Computed values

Task: estimate the r2SCAN+rVV10 result for PbNd4Te3 (space group I4/mmm) (remark: 4f levels left out).
Answer: calculated VBM–CBM gap 0.00 eV

Task: estimate the r2SCANh result for OsTeS (space group P213).
Answer: calculated VBM–CBM gap 0.93 eV

Task: estimate the r2SCANh result for Sr3Ge2Sb4 (space group Pc).
Answer: calculated VBM–CBM gap 1.16 eV

Task: estimate the r²SCAN result for MnIr4Ga3 (space group Fd-3m).
Answer: calculated VBM–CBM gap 0.00 eV

Task: estimate the HSE result for bismuth niobate (space group Pnna).
Answer: calculated VBM–CBM gap 4.35 eV
Experimentally, BiNbO4 (Pnna) has an optical gap of 3.08 eV (at an unstated temperature, by diffuse reflectance, on a polycrystal).

Task: estimate the r²SCAN result for Cd2BeO3 (space group Cmcm).
Answer: calculated VBM–CBM gap 0.79 eV

Task: estimate the HSE result for Mg2Zn5O7 (space group Cc).
Answer: calculated VBM–CBM gap 3.15 eV

Q: What does r2SCANh give for Rb2CoTe3O12 (space group R-3m)?
A: The calculated VBM–CBM gap is 1.83 eV.

Task: estimate the HSE result for Hf15TiO9N15 (space group R3).
Answer: calculated VBM–CBM gap 2.60 eV

Q: What does r2SCAN+rVV10 give for Hg4GeS6 (space group Cc)?
A: The calculated VBM–CBM gap is 0.56 eV.

Q: What does DD-r2SCANH with spin-orbit coupling give for chalcopyrite zinc silicon arsenide (space group I-42d)?
A: The calculated VBM–CBM gap is 1.77 eV.
Experimentally, it has a band gap of 1.7 eV (chalcopyrite, 300 K, direct).

Q: What does HSE give for AsTeS2 (space group P1)?
A: The calculated VBM–CBM gap is 1.51 eV.

Q: What does G0W0 with spin-orbit coupling give for GaAl2Se3 (space group P-3)?
A: The calculated VBM–CBM gap is 2.58 eV.

Task: estimate the HSE result for Na2Li2Sr2CaSi2N6 (space group Cm).
Answer: calculated VBM–CBM gap 3.24 eV

Q: What does HSE give for V2TeO7 (space group Pca21)?
A: The calculated VBM–CBM gap is 3.77 eV.

Task: estimate the r²SCAN result for LuNi3 (space group P-4m2).
Answer: calculated VBM–CBM gap 0.00 eV

Task: estimate the HSE result for Mg4Ni3O8 (space group I4/mmm).
Answer: calculated VBM–CBM gap 2.66 eV

Q: What does r2SCANh give for Mg16TcAs7N24 (space group P1)?
A: The calculated VBM–CBM gap is 1.87 eV.

Task: estimate the HSE result for Ba12Lu22AgScO48 (space group P1).
Answer: calculated VBM–CBM gap 1.72 eV

Q: What does r²SCAN give for YPtAs (space group P-6m2)?
A: The calculated VBM–CBM gap is 0.00 eV.

Q: What does r²SCAN give for Ca3Al22N24 (space group P-3m1)?
A: The calculated VBM–CBM gap is 1.94 eV.

Task: estimate the HSE result for Li2Cd29Sn2Te32 (space group P-4m2).
Answer: calculated VBM–CBM gap 1.05 eV

Task: estimate the HSE result for Hf2GeO6 (space group C2/c).
Answer: calculated VBM–CBM gap 5.58 eV

Task: estimate the DD-r2SCANH with spin-orbit coupling result for Ca2ZnGe2O7 (space group P-421m).
Answer: calculated VBM–CBM gap 6.61 eV

Q: What does r²SCAN give for FeGa5 (space group I4/mcm)?
A: The calculated VBM–CBM gap is 0.00 eV.

Q: What does r²SCAN give for RhCu9Al8 (space group P-3m1)?
A: The calculated VBM–CBM gap is 0.00 eV.

Q: What does GGA-PBEsol give for Hf2Te (space group C2/m)?
A: The calculated VBM–CBM gap is 0.00 eV.

Q: What does r2SCAN+rVV10 give for Nd6IrTe5 (space group C2/m) (remark: 4f levels left out)?
A: The calculated VBM–CBM gap is 0.00 eV.

Q: What does HSE give for Cs6Ta5NbBrF35 (space group P1)?
A: The calculated VBM–CBM gap is 4.56 eV.

Task: estimate the HSE result for GeNb2O6 (space group Cc).
Answer: calculated VBM–CBM gap 2.72 eV

Task: estimate the HSE result for RuAsSe (space group P21/c).
Answer: calculated VBM–CBM gap 1.23 eV

Q: What does HSE give for Ba3PdRu2O9 (space group P63/mmc)?
A: The calculated VBM–CBM gap is 2.13 eV.